Compound & Symmetry & Case & Method & Result & measured \\
\hline
Ca2SnZrO6 & Fm-3m & at 15 GPa & DFT (PBE) & computed E_g^dir 4.442 eV & - \\
ordered Ta₀.₅Nb₀.₅N & Imm2 & (001) biaxial strain, ε = +2.4% & DFT (PBEsol) & near-Fermi-level density of states (DOS, window half-width ≈ 0.2 eV) 0.055 states/eV per atom; strain energy 28.03 meV atom⁻¹; direction-averaged in-plane stress σ_ip (positive for tension) 17.29 GPa & - \\
W2Mo2SeS7 & Cm & +3% biaxial strain in the (100) plane & PET-OMat-S+D3(BJ) (machine-learned potential) & strain energy 24.88 meV atom⁻¹; direction-averaged in-plane stress σ_ip (positive for tension) 7.231 GPa & - \\
orthorhombic magnesium germanium nitride & Pna2₁ & uniaxial strain ∥ [001]: -0.75% & mBJ & computed VBM–CBM gap 4.29 eV & MgGeN2 (Pna21): band gap = 4.28 eV (film, optical transmittance) \\